DFT results

The (11-20) facet of NiFe [P-6m2, hexagonal] (d_slab = 7.5 Å) was studied in GGA-PBE, where its magnetic moment equals 1.7 μB/atom.
Within GGA-PBEsol, the (010) facet of Pt2SSe2Te [Cm, monoclinic] (d_slab = 3.8 Å) is found to have an ionization potential of 4.8 eV.
Carbon-site chlorine in Zr2InC MAX phase (on 1 of 8 sublattice sites) was studied in GGA-PBE, where its density of states within about 0.4 eV of the Fermi level equals 0.375 states/eV per atom.
Cu2GaAlO4 [P-3m1, trigonal] (-1.2% biaxial strain in the (0001) plane) was studied in B3LYP, where its calculated widest gap near the Fermi level equals 3.451 eV and its calculated gap between filled and empty levels equals 3.451 eV. Experimentally, unstrained CuAl0.5Ga0.5O2 (alloy, R-3m) has a band gap of 2.84 eV (optical absorption).